Compound; Symmetry; System; Method; Remark; Result; observed
FeCu3; P4/mmm, No. 123; -; WC; -; magnetic moment per atom 0.66 μB/atom; -
In2GaAlS6; P-6m2, No. 187; under 2 GPa; DFT (PBEsol); -; average volume per atom 20.2 A^3/atom; -
Rb2Sn2O3; R-3m, No. 166; (0001) plane strained biaxially by +1%; AM05; doubtful: the differences between the cells may be largely numerical noise or rounding; harmonic average of the effective mass of holes over crystal directions 0.261 m0; -
SnNF; F-43m, No. 216; -; PET-MAD-S 1.6 (machine-learned potential); -; average volume per atom 11.8 A^3/atom; -
Al2O3; R3m, No. 160; (0001) plane strained biaxially by -2%; PBE0@PBE; -; theoretical bandgap 6.80 eV; unstrained Al2O3 (α, R-3c): band gap = 8.8 eV (direct)
alpha-NaOH; Cmcm, No. 63; unrelaxed symmetry: Cmcm; DFT (PBE); -; "a-axis lattice constant 3.435 Å; unit-cell parameter c 3.420 Å; calculated density 1.957 g/cm³; average nearest-neighbour interatomic distance 1.425 Å; shortest distance between sodium and a neighbouring atom 2.332 Å"; a = 3.404 Å (alpha, orthorhombic, 300 K, Cmcm setting, synchrotron powder X-ray diffraction, on the paper's own axes), density = 2.03 g/cm³
BaSb2O6; P-31m; -3.6% biaxial strain in the (11-20) plane; PET-MAD-S 1.6 (machine-learned potential); -; average volume per atom 15.2 A^3/atom; unstrained BaSb2O6 (P-31m): volume = 15.59 Å³/atom (294 K, diffraction)
Ga2AlAs3; P3m1, No. 156; -; PET-OMat-S (machine-learned potential); -; "C44 35.06 GPa; Voigt-Reuss-Hill Poisson ratio ν_VRH 0.237; Vickers hardness H_V from an empirical formula 5.952 GPa; longitudinal wave speed c_L in a polycrystal 5.006 km s⁻¹; polycrystalline shear wave velocity 2.939 km s⁻¹; elastic-constant Debye temperature T_D 337.6 K"; -
NaCl-type KI; -; -; DFT (PBEsol); -; theoretical minimum direct energy gap 3.870 eV; band gap = 6.34 eV
HfZr2TiSe8; P2/m, No. 10; under biaxial strain of +1% in the (100) plane, other dimensions fixed; rev-vdW-DF2; -; theoretical bandgap 0.00 eV; -
Hf2TaNbC4; Imma; Imma order with 62% unlike pairs; DFT (PBE); -; "N(E) within ~0.4 eV of E_F 0.288 states/eV per atom; relative energy E_rel (reference: P2/m ordering) 8.921 meV atom⁻¹"; -
Ni4CuSn5; P4/m, No. 83; -; r2SCAN meta-GGA; -; theoretical bandgap 0.00 eV; -